Calculated properties

Li6CoFe(CO3)2(PO4)2 [Pm] / r2SCAN+U / phosphorus 3p occupation number per atom: 1.1 / barycentre of the filled part of the P 3p band referenced to the valence band edge Ev: -6.97 eV / oxygen 2p occupation number per atom: 5.0 / barycentre of the filled part of the O 2p band referenced to the valence band edge Ev: -4.71 eV
PuAl2 [Fd-3m] / DFT (r2SCAN) / μ_Pu: 5.23 μB
zircon-type yttrium arsenate / DFT (r2SCAN) / modulus of elasticity in shear: 59.7 GPa / elastic modulus: 157 GPa / Poisson ratio: 0.31 / crystallographic density Dx: 4.81 g/cm^3 / bulk modulus: 137 GPa / universal elastic anisotropy index: 2.2; vs measured: density = 4.866 g/cm³ (chernovite, single crystal, calculated from X-ray cell), bulk modulus = 142 GPa (zircon, powder, 300 K, high-pressure XRD)
KNi(CO₃)₂ [R-3] / r2SCAN+U / average volume of potassium atoms by Bader partitioning: 19.7 Å3 / average volume of nickel atoms by Bader partitioning: 8.4 Å3 / average volume of carbon atoms by Bader partitioning: 3.1 Å3 / average volume of oxygen atoms by Bader partitioning: 14.4 Å3
BaPtGa4 [Cmcm] / DFT (r2SCAN) / gallium 4p occupation number per atom: 2.1 / occupied Ga 4p band center relative to the Fermi level: -2.99 eV
Th₄Fe₁₃Sn₅ [P4/mbm] / DFT (r2SCAN) / distance between nearest iron atoms: 2.44 Å / shortest Fe–Sn bond length: 2.60 Å / shortest Th–Sn bond length: 3.13 Å / shortest Th–Fe bond length: 3.20 Å
C₁₂H₁₈BrNO₃ [P2₁] / r2SCAN+rVV10 / electron effective mass m*: 5.40 m_e
VCuSi [Pnma] / DFT (r2SCAN) / N(EF): 0.29 per eV per atom